- RhSCl (R3m): r²SCAN+rVV10 computed E_gap 1.48 eV
- SrCs2Cl4 (I4/mmm): r²SCAN0 computed E_gap 7.26 eV
- ordered Mg0.75Zn0.25S (P-43m): r²SCANh computed E_gap 4.21 eV
- CsNa2BO3 (Pmmn): hybrid DFT (HSE06) computed E_gap 5.34 eV
- TaNbI8 (Cc): hybrid DFT (HSE06) computed E_gap 1.17 eV
- CsSbAsF7 (P21): hybrid DFT (HSE06) computed E_gap 5.91 eV
- hexagonal LiI: DFT-PBE computed E_gap 4.40 eV; vs experiment: LiI (P63mc): optical gap 6.12 eV (film, exciton spectrum)
- Fe7LiN2 (I4/mmm): DFT (r2SCAN) computed E_gap 0.00 eV